Simulation summary

We ran r2SCAN0 on hexagonal La₃MnAlS₇ (space group P6₃, no. 173) (remark: not the ground state) and found that its theoretical largest eigenvalue gap in the neighborhood of the Fermi level is 3.819 eV, its theoretical HOMO-LUMO energy gap ΔE_HL is 3.819 eV and its highest spin moment of any atom is 4.559 Bohr magnetons. We ran r2SCAN+rVV10 on 1T-TaS2 (space group P-3m1) and found that its density of states N(E) averaged over approximately E_F ± 0.4 eV is 0.459 states/eV per atom. When a (100)-oriented surface of tetragonal Ti₂Co₂Pd (space group P4/mbm, no. 127) (6.7 Å thick) is calculated with HSE06 (remark: doubtful: it includes the strain energy of another functional's geometry), the surface formation energy is 2.22 J/m2. We ran MVS on the neutral Y self-interstitial (Yᵢ) in monoclinic Y₄SbAsSe₂ (space group P2/m, no. 10) (32-atom supercell) and found that its density of states N(E) averaged over approximately E_F ± 0.4 eV is 0.398 states/eV per atom. When Ge on the C site (Ge_C) (next to 1 Ti and 3 W) in trigonal WTiSiC₃ (space group P3m1, no. 156) (1 out of 12) is calculated with LDA (remark: doubtful: it includes the strain energy of another functional's geometry), the substitution energy E_sub is 1.41 eV. Experiment gives CuInS2 (I-42d) a formation enthalpy of -222 kJ/mol (give or take 0.034, from 902 to 1,110 K, by Knudsen-cell mass spectrometry). We ran HSE06 on CuAu-ordered CuInS2 (space group P-4m2) and found that its E_f is -0.64 eV per atom. We ran r2SCAN+D3(BJ) on a 2D sheet of monoclinic NbWS₃Se (space group Pm, no. 6) (layer count 2) and found that its theoretical band-gap energy is 0.00 eV. We ran HSE06 on the (110) surface of Sr3PbTe4 (space group P4/mmm) (16.4 Å film) and found that its average nearest-neighbor distance is 3.258 Å, its film thickness (nucleus to nucleus) is 13.48 Å and its minimum distance between any two atoms is 3.070 Å. When neutral interstitial Li (Liᵢ) in monoclinic Ba₂SrB₂O₆ (space group C2/m, no. 12) (33-atom host supercell, chemical potentials taken from the elemental phases) is calculated with r2SCAN, the E_f is 1.47 eV. We ran HSE12 on a (110)-oriented surface of orthorhombic Zr₃RuO (space group Cmcm, no. 63) (12.6 Å thick) and found that its theoretical band-gap energy is 0.00 eV. We ran rVV10 on a 2D sheet of orthorhombic WReSe₄ (space group Pmmn, no. 59) (number of layers: 1) and found that its electron work function is 4.48 eV. We ran PBEsol on a (11-20)-oriented surface of trigonal BaMnP₂S₈ (space group P-3, no. 147) (8.7 Å thick) and found that its ionization energy is 5.69 eV. When Si substituting for As (site 1 of 3) in Ga5PAs3Sb (space group R3m) (1 in 12) is calculated with OFR2 (remark: doubtful: it includes the strain energy of another functional's geometry), the substitution energy E_sub is 0.98 eV. We ran optB88-vdW on a neutral Ta-on-W antisite defect (Ta_W) in tetragonal TaWMoSi₆ (space group I4mm, no. 107) (36-atom host supercell, chemical potentials taken from the elemental phases) (remark: doubtful: it includes the strain energy of another functional's geometry) and found that its E_f is -0.10 eV. We ran r2SCAN on a (11-20)-oriented surface of hexagonal SrCuAs (space group P6₃/mmc, no. 194) (4.2 Å thick) and found that its surface formation energy is 0.90 J/m2. When the neutral Sc self-interstitial (Scᵢ) in monoclinic Sc₈FeCu₂ (space group C2/m, no. 12) (33-atom host supercell, chemical potentials taken from the elemental phases) is calculated with PET-OMat-S (machine-learned potential), the E_f is 2.16 eV.